LMBJ gives wurtzite-derived Zn2PN3 a calculated minimum direct energy gap of 4.621 eV.
r2SCAN0 predicts that Li2ZnScInSe4S [#8] has a calculated band-gap energy of 3.86 eV.
r2SCAN+D3(BJ) predicts that monoclinic arsenic triselenide [#14] (uniaxial strain ∥ [001]: -1%) (remark: without LO-TO splitting) has an ω_max(Γ) of 285 cm⁻¹.
SevenNet-0 (machine-learned potential) gives Pt2Zn2Ge [#164] an E_f of -0.46 eV atom⁻¹.
LDA gives LaScCuSi2 [I-4m2] (remark: doubtful: it includes the strain energy of another functional's geometry) an E_f of -0.62 eV atom⁻¹.
PET-OMat-S (machine-learned potential) gives Ba2N2Cl [#15] (remark: without LO-TO splitting) an ω_max(Γ) of 1287 cm⁻¹.
PBEsol gives LuNi4Au [F-43m] a density of states within about 0.2 eV of the Fermi energy of 1.071 states/eV per atom.
When SrSnP2O8 (C2/c) is measured, the volume is 13.23 Å³/atom (293 K, diffraction). r²SCAN predicts that SrSnP2O8 [C2/m] has a V/N of 13.3 Å3/atom.
Experimentally, KTaO3 (Pm-3m) has a band gap of 3.6 eV (powder, diffuse reflectance absorption spectroscopy). DD-RSH-CAM predicts that KTaO3 [Pm-3m] has a calculated band-gap energy of 4.45 eV.
PET-OMAD-S (machine-learned potential) predicts that In2NP [#156] (pressurized to 0.5 GPa) (remark: without LO-TO splitting) has an ω_max(Γ) of 527 cm⁻¹.
PBEsol gives La4CdNiO4 [#65] a density of states within about 0.4 eV of the Fermi energy of 0.556 states/eV per atom, a G_VRH of 16.16 GPa, a VRH Young's modulus of 44.48 GPa, a max. Γ phonon freq. (computed cell) of 506.9 cm⁻¹, an isotropic Poisson ratio (VRH) of 0.376 and a longitudinal wave speed cL in a polycrystal of 3.604 km s⁻¹.
PET-OMat-S (machine-learned potential) gives K2CaMgAs2 [#115] a V/N of 30.5 Å3/atom.
r²SCAN gives Cu2Ag3 [#71] a lowest zone-centre optic mode frequency (negative when imaginary) of 68.35 cm⁻¹.
In experiments on Mg2PN3 (Cmc21), a = 9.759, b = 5.635, c = 4.743 Å (diffraction, on the paper's own axes). r²SCAN gives wurtzite-derived Mg2PN3 a unit cell dimension a of 9.723 angstrom, a b-axis length of 5.653 angstrom, a length of lattice vector c of 4.707 angstrom, a ρ_calc of 3.122 g/cm³ and an average nearest-neighbor distance ⟨dNN⟩ of 1.780 angstrom.
PET-OMat-S (machine-learned potential) predicts that V2Fe3Al [P4/mmm] has a V/N of 11.8 Å3/atom.
LDA gives GeAs2Te4 [R-3m] (-3.6% uniaxial strain along [1-100], other dimensions held) an energy relative to the unstrained structure of 12.62 meV atom⁻¹ and a stress along the uniaxial loading direction (positive for tension) of -4.349 GPa.
r²SCAN predicts that Sc2TiPd3 [#10] has a V/N of 17.3 Å3/atom.
Measurements on CoSb3 (Im-3) at ambient pressure find a volume of 23.05 Å³/atom (diffraction). PBEsol predicts that cobalt triantimonide (CoSb3) [#204] (pressurized to 0.5 GPa) has a V/N of 22.6 Å3/atom.
PBEsol predicts that TiCoIrAl [Pmmm] has a V/N of 13.2 Å3/atom.
PBEsol predicts that ordered Ta0.5Nb0.5P [#25] (+1.5% isotropic strain within the (010) plane) has a V/N of 15.8 Å3/atom.
r2SCAN+D3(BJ) gives ZnHfO3 [R3c] a low-frequency dielectric constant of 26.3.
PET-OMAD-S (machine-learned potential) predicts that MgTaRuIr [#216] (remark: without LO-TO splitting) has an ω_max(Γ) of 330 cm⁻¹.
PBE0-1/3 predicts that Mg3CdTe4 [P-4m2] has a V/N of 33.9 Å3/atom.
r²SCAN predicts that Pb4SnS3Se2 [#44] (-2% isotropic strain within the (100) plane) has an energy relative to the unstrained structure of 7.333 meV atom⁻¹ and a mean in-plane stress σ∥ (positive = tensile) of -2.215 GPa.